Formula	Symmetry	System	experiment	Method	Remark	Result
bismuthinite (Bi2S3)	-	-3% strain applied along the [001] axis	-	r2SCAN+D3(BJ)	-	d_max from Bi to its first coordination shell 3.414 Å; average lateral strain 0.864 %
Ag4TiTe4	I-42m	-	-	HSE06	doubtful: it includes the strain energy of another functional's geometry	E_form -0.4 eV per atom
rhombohedral RbAgC2N2	R-3m, No. 166	-	-	PBEsol	-	lowest q = 0 optical phonon frequency ν_opt (minus sign if imaginary) 43.67 cm^-1; strong-absorption edge at α = 10 × 10⁴ cm⁻¹ 3.853 eV; reflectance at 589 nm 6.326 %; refractive index at a wavelength of 589 nm 1.672; extinction coefficient k at 589 nm 0.000; refractive index at a wavelength of 193 nm 2.018
Zr3Pd2Cu	Cmmm	-	-	EAM (force field)	doubtful: it relaxed to a cell whose proportions differ from the given one's by over 8%	average volume per atom 19 Å^3/atom
orthorhombic C8O4Te2	Pnnm, No. 58	-	-	rVV10	-	directional harmonic mean hole mass ⟨1/m_h*⟩⁻¹ 0.595 m0; G_H 9.00 GPa; isotropic Young's modulus in the Voigt–Reuss–Hill (VRH) scheme 22.62 GPa; Voigt-Reuss-Hill Poisson ratio ν_VRH 0.257
PtRhNiAl3	P4mm	-2.4% uniaxial strain along [110]	-	HSE06	-	near-Fermi-level density of states (DOS, window half-width ≈ 0.2 eV) 0.235 states/eV per atom; energy difference ΔE with respect to the unstrained lattice 4.332 meV/atom; uniaxial stress (tension positive) -4.127 GPa
2H-WS2	-	-	WS2 (P63/mmc): Young's modulus 302.4 GPa (monolayer)	rev-vdW-DF2	-	G_H 43.55 GPa; isotropic Young's modulus in the Voigt–Reuss–Hill (VRH) scheme 105.1 GPa; C11 243.9 GPa; C12 53.71 GPa; C13 10.79 GPa
monoclinic K4NaLiB2P4	Cm, No. 8	-	-	LDA	-	average volume per atom 24 Å^3/atom
rhombohedral Mg3VIr4	R-3m, No. 166	-	-	SevenNet-0 (machine-learned potential)	-	average volume per atom 15 Å^3/atom
tetragonal MnAl	P4/mmm, No. 123	parallel spins	-	LDA	-	magnetic moment per atom 1.1 μB/atom
monoclinic InSe	C2/m, No. 12	+2% strain applied along the [100] axis	unstrained InSe (rhombohedral, R3m): smallest direct gap 1.35 eV	HISS	doubtful: the k-points may have missed a band edge, or a crossing of bands	calculated min. direct gap 2.296 eV
orthorhombic CsHg2AlTe4	I222, No. 23	-	-	PBEsol+D3(BJ)	doubtful: it relaxed to a cell whose proportions differ from the given one's by over 8%	average volume per atom 33 Å^3/atom
A15 V3Pd	Pm-3n	-	volume 13.96 Å³/atom (diffraction)	r2SCAN+SOC	-	average volume per atom 14 Å^3/atom
Cr5Ru3	Cmmm	on the lattice of Cr5Fe3	-	MACE-MPA-0 (machine-learned potential)	-	bulk modulus 322 GPa
InGaAs2	Cmmm	on the lattice of InGaSb2	-	r2SCAN	doubtful: it relaxed to a cell whose proportions differ from the given one's by over 8%	near-Fermi-level density of states (DOS, window half-width ≈ 0.2 eV) 0.416 states/eV per atom
rhombohedral Y4N3	R-3m, No. 166	4 GPa	-	r2SCAN	-	lattice parameter a 3.454 Å; c lattice constant 34.12 Å; calculated density 5.617 g/cm³; average nearest-neighbor distance ⟨d_NN⟩ 2.366 Å; minimum first-shell distance around N 2.333 Å; d_max from N to its first coordination shell 2.508 Å
monoclinic Co2Pt5Ni3	C2/m, No. 12	-	-	PET-OMat-S (machine-learned potential)	-	G_H 93.17 GPa; isotropic Young's modulus in the Voigt–Reuss–Hill (VRH) scheme 241.2 GPa; Voigt-Reuss-Hill Poisson ratio ν_VRH 0.294; polycrystalline P-wave velocity 4.503 km s⁻¹; v_t (polycrystal) 2.431 km s⁻¹; Debye temperature from elastic wave velocities 340.4 K
orthorhombic Zr2WGe6	C222, No. 21	-	-	LDA	-	E_form -0.4 eV per atom
monoclinic BaPd2S4	P21/m, No. 11	-1.6% (001) biaxial strain	-	PBEsol	-	average volume per atom 21 Å^3/atom
tetragonal Ba2Pt2Pd2Sb3	I-4m2, No. 119	-	-	PET-MAD-S 1.6 (machine-learned potential)	-	average volume per atom 26 Å^3/atom
Ba2HgAs2	Cmc21	-	-	r2SCAN	-	calculated min. direct gap 0.350 eV
monoclinic CdSr2O3	C2/m, No. 12	-	-	PBEsol	-	average volume per atom 15 Å^3/atom
hexagonal Sc3Sb2Te	P63/mmc, No. 194	-	-	r2SCAN	-	near-Fermi-level density of states (DOS, window half-width ≈ 0.4 eV) 0.418 states/eV per atom
tetragonal CeCu2Pb2	I4/mmm, No. 139	-	-	r2SCAN	-	average volume per atom 23 Å^3/atom
HgN2	C2/m	at 0.5 GPa	-	HSE06	-	calculated energy gap 0.4 eV
rhombohedral BaPdMnGa	R3m, No. 160	-	-	PBEsol	-	E_form -0.3 eV per atom
HfTiGe2O8	C2/m	on the lattice of HfSnGe2O8	-	PBEsol	-	bulk modulus 184 GPa
tetragonal Zr4RhCo	I422, No. 97	-	-	N12	-	near-Fermi-level density of states (DOS, window half-width ≈ 0.2 eV) 1.395 states/eV per atom
tetragonal Ta4CoP	P4/mcc, No. 124	-	-	optB88-vdW	-	average volume per atom 16 Å^3/atom
orthorhombic BaPd2Al5	Immm, No. 71	-	-	WC	doubtful: it includes the strain energy of another functional's geometry	E_form -0.6 eV per atom
rhombohedral Ca6MoWO12	R-3, No. 148	[11-20] axis strained by +3%, remaining dimensions unchanged	-	HSE06	-	calculated energy gap 4.1 eV
monoclinic C7H6N2	P21, No. 4	1 GPa	-	LDA	-	calculated min. direct gap 3.420 eV